{"compound": "rock-salt gallium nitride", "method": "r2SCAN meta-GGA", "average volume per atom [Å3/atom]": 9.5, "lab value": "GaN (P63mc): volume = 11.52 Å³/atom (diffraction)"}
{"compound": "Hf2Ni3Si4", "space_group": "Cmce", "method": "optB88-vdW", "average volume per atom [Å3/atom]": 13.7}
{"compound": "Pb2BiNbO6", "space_group": "P4/mmm", "method": "DFT (PBE)", "average volume per atom [Å3/atom]": 15.9}
{"compound": "Sr2TiMnO6", "space_group": "P4/mmm", "system": "+0.8% equibiaxial strain in (001)", "method": "DFT (PBEsol)", "remark": "not the ground state", "average volume per atom [Å3/atom]": 11.5}